DFT results

With SOGGA, we obtain for tetragonal perovskite BTO (remark: without LO-TO splitting) an ω_max(Γ) of 504 cm^-1. In the lab, it shows a highest zone-centre phonon of 515 cm⁻¹ (single crystal, Raman).
With SevenNet-0 (machine-learned potential), we obtain for Tl₂LaCsI₆ (R3, No. 146) a G_VRH of 1.58 GPa, a VRH-averaged elastic modulus E of 4.45 GPa, an elastic stiffness coefficient c11 of 11.80 GPa, an elastic stiffness coefficient c12 of 9.31 GPa, an elastic stiffness coefficient c13 of 7.34 GPa and an elastic stiffness coefficient c33 of 8.47 GPa.